Simulation summary

1. MgYNiCu in F-43m, on the lattice of MgScNiCu: HLE17 electronic density of states near the Fermi level (within about 0.2 eV) 0.596 states/eV per atom, mean carrier speed at the Fermi energy 5.058 10⁵ m/s, highest spin moment of any atom 0.002 μB
2. TaSi$_4$C$_3$Ge$_2$ in Cm, no. 8: DFT (PBEsol) min. optical phonon freq. at Γ (imag. as negative) 19.77 cm⁻¹
3. Al$_4$NAs$_3$ in Amm2, no. 38, biaxial ε$_∥$ = +1.5%, (001) plane: r²SCAN+D4 (remark: doubtful: the average over energy may be far from the value at the Fermi level itself, and can even change the other way) electronic density of states near the Fermi level (within about 0.2 eV) 0.079 states/eV per atom
4. La$_2$C$_2$SO in Cm, no. 8: DFT (PBEsol) (remark: doubtful: the cell and its end members may not have kept one structure) formation energy referenced to the C2/m phases of LaCO and LaCS 147.3 meV/atom
5. Zn$_2$CuNiPd$_2$Ti$_2$ in P-4m2, no. 115: PET-OMat-S (machine-learned potential) elastic stiffness coefficient c$_{44}$ 61.69 GPa, Poisson's ratio (Hill) 0.429, polycrystalline longitudinal sound velocity 4.552 km s⁻¹, transverse sound velocity v$_t$ of the polycrystalline aggregate 1.608 km s⁻¹, Debye temperature from elastic constants 224.7 K
6. antifluorite magnesium silicide: r2SCAN meta-GGA volume per atom 21.2 Å³ per atom; vs experiment: volume 21.22 Å³/atom (diffraction)
7. Al$_4$AsBi$_3$ in Pmm2, no. 25: HSE06 hybrid DFT E$_f$ -0.15 eV per atom
8. WNbS$_4$ in Amm2, no. 38: HSE06+D3(BJ) (remark: doubtful) E$_f$ -1.13 eV per atom
9. Ti2VAlN2 in Imm2: r2SCAN meta-GGA (remark: doubtful: the average over energy may be far from the value at the Fermi level itself, and can even change the other way) electronic density of states near the Fermi level (within about 0.2 eV) 0.597 states/eV per atom
10. ZnAuAg$_2$Ba in I4mm, no. 107: DFT (PBEsol) K$_0$ 63 GPa
11. Mo7Ge in Pm-3: DFT (PBEsol) volume per atom 15.2 Å³ per atom
12. PdKCsGe2 in P-6m2: TM average electron effective mass 0.31 m₀
13. TlRhTiMg in F-43m, no. 216: DFT (PBEsol) volume per atom 16.7 Å³ per atom
14. Al$_3$Ga$_2$P$_2$N$_3$ in R3m, no. 160: HSE06 hybrid DFT theoretical E$_g$ 0.00 eV
15. La$_2$H$_2$Te$_2$SeS in Pm, no. 6: DFT (PBEsol) ρ$_{calc}$ 5.241 g/cm³, mean distance to the closest neighbouring atom 2.236 Å, cell parameter a 6.082 Å, unit-cell parameter b 4.538 Å, c lattice constant 7.417 Å, β angle of the conventional unit cell 90.45 °
16. ordered Ba$_{0.5}$Ca$_{0.5}$GeO$_3$ in Fm-3m, no. 225: r2SCAN meta-GGA E$_f$ -2.33 eV per atom
17. HfMoN in P4/nmm: SG4 elastic stiffness coefficient c$_{33}$ 515.0 GPa, elastic stiffness coefficient c$_{44}$ 126.6 GPa, Poisson's ratio (Hill) 0.259, polycrystalline longitudinal sound velocity 6.279 km s⁻¹, transverse sound velocity v$_t$ of the polycrystalline aggregate 3.581 km s⁻¹, Debye temperature from elastic constants 505.8 K
18. O3-lithium cobalt oxide, +1.2% strain applied along the [1-100] axis: SCAN+rVV10 elastic strain energy 1.201 meV/atom, applied uniaxial stress (σ > 0 for tension) 4.628 GPa
19. Rh4Co in I4/m: MACE-MPA-0 (machine-learned potential) elastic stiffness coefficient c$_{44}$ 172.8 GPa, Poisson's ratio (Hill) 0.281, polycrystalline longitudinal sound velocity 6.263 km s⁻¹, transverse sound velocity v$_t$ of the polycrystalline aggregate 3.458 km s⁻¹, Debye temperature from elastic constants 479.5 K
20. MgSnN$_2$ (magnesium tin nitride) in I-42d, no. 122, -2% strain applied along the [100] axis: DFT (PBEsol) volume per atom 13.9 Å³ per atom
21. Be2PN3 in Cmc21: r2SCAN meta-GGA ρ$_{calc}$ 3.225 g/cm³, mean distance to the closest neighbouring atom 1.658 Å, cell parameter a 8.432 Å, unit-cell parameter b 4.873 Å, c lattice constant 4.561 Å, Be–neighbour distance averaged over the 4 closest atoms 1.757 Å; vs experiment: a = 8.461, b = 4.878, c = 4.569 Å (powder X-ray diffraction, on the paper's own axes)
22. MoK$_2$OBr$_5$ in I4mm, no. 107: MACE-MPA-0 (machine-learned potential) (remark: doubtful: it relaxed to a cell whose proportions differ from the given one's by over 8%) volume per atom 32.7 Å³ per atom
23. ordered Hf$_{0.5}$Ti$_{1.5}$P in I4mm, no. 107: PBEsol+DMFT largest paramagnetic-state d-shell local moment at long times 0.164 μB, largest instantaneous d-shell moment m$_{inst}$ 1.634 μB, effective mass enhancement 1.187
24. GaAl5P3Sb3 in Pmm2: SCAN0 theoretical E$_g$ 1.59 eV
25. Al$_2$GaTi$_3$ in Cmmm, no. 65: r²SCAN+SOC volume per atom 15.8 Å³ per atom
26. Hf3Zn2In in P4/mmm: DFT (PBEsol) electronic density of states near the Fermi level (within about 0.2 eV) 0.737 states/eV per atom, G$_{Hill}$ 54.87 GPa, Hill-averaged Young's modulus 142.0 GPa, elastic stiffness coefficient c$_{11}$ 165.9 GPa, elastic stiffness coefficient c$_{12}$ 93.03 GPa, elastic stiffness coefficient c$_{13}$ 87.32 GPa
27. VAgBaNaSe$_4$ in I-4, no. 82: r2SCAN meta-GGA min. optical phonon freq. at Γ (imag. as negative) 20.38 cm⁻¹
28. AgKF$_2$ in R-3m, no. 166: DFT (PBEsol) volume per atom 21.3 Å³ per atom
29. β-gallium(III) selenide in Cc, no. 9, biaxial ε$_∥$ = +3%, (010) plane: DFT (PBEsol) volume per atom 25.5 Å³ per atom; vs experiment: unstrained Ga2Se3 (Cc): volume 24.56 Å³/atom (diffraction)
30. Hf3NbC4 in Cmmm: DFT (PBEsol) K$_0$ 268 GPa
31. Zn2PN3 in Cmc21, +1% biaxial strain in the (010) plane: r2SCAN meta-GGA elastic strain energy 2.403 meV/atom, mean in-plane stress σ$_∥$ (positive = tensile) 3.655 GPa
32. RuScBa$_2$O$_6$ in Fm-3m, no. 225: DFT-LDA (remark: not the ground state; doubtful) E$_f$ -2.91 eV per atom